Computed values

MgCdZn2O4 [Cm], -1% biaxial strain in the (001) plane by PBE+D4 -> electron effective mass m* 0.16 m_e
ScGaAl4N6 [Cm] by DFT (PBEsol) -> electron effective mass m* 0.29 m_e
HfPtS4 (hafnium platinum sulfide) [P2/m] by DFT (PBE) -> electron effective mass m* 0.44 m_e
In2GaSb3S9, sheet by DFT (PBEsol) -> electron effective mass m* 0.18 m_e
SiC [P3m1], +3% uniaxial strain along [0001] by GFN1-xTB (tight binding) -> electron effective mass m* 0.61 m_e; vs lab value: unstrained SiC (alpha, wurtzite, P63mc): electron mass 0.6 m_e (300 K)
InGaAlAs3 [Cm], -0.5% uniaxial strain along [001] by PBEsol+D3 -> electron effective mass m* 0.05 m_e
15R-ZnS [R3m], -1.2% uniaxial strain along [11-20] by DFT (PBE) -> electron effective mass m* 0.17 m_e; vs lab value: unstrained ZnS (phase not stated): electron mass 0.28 m_e (300 K)
InSbSe3 [R3m], -1.5% biaxial strain in the (0001) plane by DFT-LDA (remark: doubtful: the gap is so narrow that the bands may be inverted) -> electron effective mass m* 0.21 m_e
SnSi3C4 [Amm2], +1.6% uniaxial strain along [100] by DFT-LDA -> electron effective mass m* 0.29 m_e
SnSiC2 [P3m1] by DFT (PBEsol) -> electron effective mass m* 0.33 m_e
TaNbV2O10 (tantalum niobium vanadium oxide) [Pm] by r2SCAN+D3(BJ)-ATM (remark: doubtful) -> electron effective mass m* 1.62 m_e
ScGe2SbTe5 [P3m1] by GLLB-SC -> electron effective mass m* 0.58 m_e
Pb2ZrSnO6 (lead zirconium tin oxide) [Pmm2] by revPBE -> electron effective mass m* 0.47 m_e
KBiHf2O6 (potassium bismuth hafnium oxide) [Pmm2], uniaxial strain ε = +3% along [010] by RPBE (remark: doubtful) -> electron effective mass m* 1.26 m_e
Al3P2As [Pmm2], shear strain of +3.6% between the [001] and [100] directions by DFT (PBEsol) -> electron effective mass m* 0.30 m_e
SnSiO4 [Pmn2_1], biaxially strained by +0.5% in the (001) plane by DFT (PBE) -> electron effective mass m* 0.28 m_e
Pb2HfTiO6 (lead hafnium titanium oxide) [P4/mmm] by r2SCAN meta-GGA (remark: doubtful) -> electron effective mass m* 0.79 m_e
potassium hexabromoselenate [Fm-3m], [110] axis strained by +2%, remaining dimensions unchanged by PBEsol+D3(BJ) (remark: doubtful) -> electron effective mass m* 0.26 m_e
Ga6In2TeSe7 [P3m1], shear strain of +1.8% between the [1-100] and [0001] directions by PBE+D3(BJ) -> electron effective mass m* 0.08 m_e
ScPb2NbO6 (scandium lead niobium oxide) [Pmm2], uniaxial strain ε = -1.6% along [010] by DFT (PBEsol) (remark: doubtful) -> electron effective mass m* 0.85 m_e
rocksalt silver chloride by r2SCAN+rVV10 -> electron effective mass m* 0.28 m_e; vs lab value: electron mass 0.3988 m_e (cyclotron resonance)
boron nitride [Fmm2] by DFT-LDA -> electron effective mass m* 0.46 m_e
Hf2GeSiO8 [I-4] by DFT (PBEsol) -> electron effective mass m* 1.11 m_e
Al5GaP2Sb4 [Cm] by DFT (PBEsol) -> electron effective mass m* 0.26 m_e
Sn2HfGeO8 [Cmm2] by DFT (PBEsol) -> electron effective mass m* 0.28 m_e
Zr3SiO8 [C2/m] by DFT (PBE) -> electron effective mass m* 0.71 m_e
BaNiSe2 (barium nickel selenide) [R-3m] by DFT (PBEsol) -> electron effective mass m* 1.27 m_e
Zr2HfSiO8 [I-4] by DFT (PBE) (remark: doubtful) -> electron effective mass m* 2.93 m_e
zirconia [Pbcn] by DFT (PBEsol) -> electron effective mass m* 0.96 m_e
HfTi2O6 (hafnium titanium oxide) [P-3m1], same cell size and shape as HfZr2O6 by DFT (PBEsol) (remark: doubtful) -> electron effective mass m* 1.76 m_e
Ga4TeSeS2, sheet, both in-plane lattice constants changed by +2% by r2SCAN meta-GGA -> electron effective mass m* 0.20 m_e
Janus SnSSe [P3m1], (0001) plane strained biaxially by +1.5%, remaining dimensions unchanged by MS2 -> electron effective mass m* 0.36 m_e